First-principles data

Al2InO6Sc [R3, No. 146] | LDA | hole mass (harmonic mean over directions): 1.943 m_e
B2 AlRu | PBEsol | density of states within about 0.2 eV of the Fermi level: 0.781 states/eV per atom | mean Fermi velocity: 5.641 10⁵ m/s | shear modulus (Hill average): 114.8 GPa | Young's modulus (Hill average): 293.1 GPa | elastic constant C11: 337.1 GPa | elastic constant C12: 159.5 GPa [measured: shear modulus 106 GPa (polycrystal, experimental column of Table 8), Young's modulus 267 GPa]
Cs2PbF6 [Fm-3m] | PBE+D3 | calculated smallest direct gap: 3.309 eV
C7Si6Sn [R3m, No. 160], +6.75% shear strain between [0001] and [1-100] | GFN1-xTB (tight binding) | energy relative to the unstrained cell: 16.69 meV/atom | shear stress: 6.908 GPa